DFT results

| Crystal | Symmetry | System | Method | Remark | Result | lab value |
|---|---|---|---|---|---|---|
| Cd4PbSe5 | #44 | [001] axis strained uniaxially by -1.5% | HSE06 hybrid DFT | - | computed E_g (direct) 2.205 eV; E_strained − E_unstrained 0.445 meV per atom; uniaxial stress σ (positive in tension) -0.267 GPa | - |
| SrBaO2 | #187 | [11-20] axis strained uniaxially by +2% | AM05 | - | computed E_g (direct) 2.833 eV | - |
| BiSrBaSbO6 | #216 | - | r2SCAN meta-GGA | - | computed E_g (direct) 3.410 eV | - |
| CdPb5SeTe5 | #156 | (0001) plane strained biaxially by -2.4% | HSE06 hybrid DFT | - | computed E_g (direct) 1.119 eV; directionally averaged hole effective mass (harmonic mean) 0.176 m₀; E_strained − E_unstrained 8.156 meV per atom; average in-plane stress (σ_xx + σ_yy)/2 (tensile > 0) -1.649 GPa | - |
| PbH3BrClF | #62 | - | WC | - | computed E_g (direct) 2.485 eV | - |
| In2Al3As4Bi | #119 | - | HSE06 hybrid DFT | - | computed E_g (direct) 0.905 eV | - |
| CdZn4O5 | Immm | - | MN12-L | - | computed E_g (direct) 0.595 eV | - |
| Mg2PbSe2Te | #71 | [001] axis strained uniaxially by +2.25% | HSE06 hybrid DFT | - | computed E_g (direct) 1.649 eV; directionally averaged hole effective mass (harmonic mean) 0.144 m₀; E_strained − E_unstrained 3.461 meV per atom; uniaxial stress σ (positive in tension) 1.887 GPa | - |
| NiCs2H4 | #139 | - | r2SCAN meta-GGA | - | computed E_g (direct) 1.581 eV | - |
| C10H4F2O2Te | #62 | - | DSH | - | computed E_g (direct) 5.271 eV | - |
| Mg3BeTeS3 | #38 | - | GGA-PBEsol | - | computed E_g (direct) 2.094 eV | - |
| FeSi-type RuSi | P213 | - | GLLB-SC | - | computed E_g (direct) 0.430 eV | band gap = 0.26 eV (electrical transport) |
| GeBi2Te4 | #119 | - | HISS | - | computed E_g (direct) 0.202 eV | GeBi2Te4 (alloy, R-3m): band gap = 0.18 eV (10 K, photon-energy-dependent ARPES) |
| antiperovskite SnCa3O | #221 | pressure: 0.5 GPa | r2SCAN meta-GGA | doubtful: the gap is so narrow that the bands may be crossed or inverted | computed E_g (direct) 0.138 eV | - |
| B2ClBr5 | #6 | pressure: 2 GPa | HSE06+D3 | - | computed E_g (direct) 5.072 eV | - |
| Cs2ZnSi | Cmcm | -1% biaxial strain in the (001) plane | SCAN | - | computed E_g (direct) 0.748 eV | - |
| Y4N2STe2 | C2/m | -1.6% uniaxial strain along [001] | r2SCAN meta-GGA | - | computed E_g (direct) 1.363 eV | - |
| In4AsPSb2 | #82 | applied [001]–[110] shear of +1.5% | HSE12s | - | computed E_g (direct) 0.507 eV | - |
| Mo2W2S5Te3 | #156 | [11-20] axis strained uniaxially by -1.6% | DFT-LDA | - | computed E_g (direct) 0.817 eV | - |
| Ba3W2O9 | R-3m | - | evGW@r2SCAN | - | computed E_g (direct) 4.974 eV | - |
| HgSrBaSi | #216 | - | HSE06 hybrid DFT | - | computed E_g (direct) 0.632 eV | - |
| Al5As4Sb | Imm2 | +3.6% biaxial strain in the (001) plane, other dimensions held | HSE06 hybrid DFT | - | computed E_g (direct) 1.725 eV; E_strained − E_unstrained 29.21 meV per atom; average in-plane stress (σ_xx + σ_yy)/2 (tensile > 0) 5.030 GPa | - |
| Cs2AgBiCl6 double perovskite | Fm-3m | -1.5% biaxial strain in the (001) plane | HSE06 hybrid DFT | - | computed E_g (direct) 3.863 eV; directionally averaged hole effective mass (harmonic mean) 0.421 m₀; E_strained − E_unstrained 1.950 meV per atom; average in-plane stress (σ_xx + σ_yy)/2 (tensile > 0) -0.648 GPa | - |
| B1 rubidium fluoride | - | - | DFT-LDA | - | computed E_g (direct) 5.934 eV | band gap = 10.4 eV |
| coesite (silica) | #15 | biaxially strained by +2% in the (100) plane, cell otherwise fixed | mBJ | - | computed E_g (direct) 7.886 eV | unstrained SiO2 (P42/mnm): optical gap = 8.75 eV (single crystal, 290 K, optical absorption threshold) |
| Cd6Hg2S7Se | #156 | - | HSE06 hybrid DFT | - | computed E_g (direct) 1.304 eV | - |
| BaGe2Te3 | #164 | - | GGA-PBEsol | - | computed E_g (direct) 0.974 eV | - |
| Sn2HgMgO6 | #146 | - | GGA-PBEsol | - | computed E_g (direct) 1.154 eV | - |
| Ti2La2O5Se2 | #139 | using the La2Hf2O5Se2 cell parameters | B3PW91 | - | computed E_g (direct) 1.733 eV; median energy of optical transitions 6.520 eV | - |
| TaBiBa2O6 | #12 | biaxially strained by +3% in the (010) plane, cell otherwise fixed | CAM-B3LYP | - | computed E_g (direct) 6.547 eV | TaBiBa2O6 (R-3): band gap = 3.2 eV (film, 40 nm, optical absorption) |
| sodium antimonate (NaSbO3) | #63 | - | HSE06@PBE | - | computed E_g (direct) 2.519 eV | NaSbO3 (ilmenite, R-3): band gap = 3.6 eV |
| GaHg2CsTe4 | #23 | - | DD-r2SCANH | - | computed E_g (direct) 2.224 eV | - |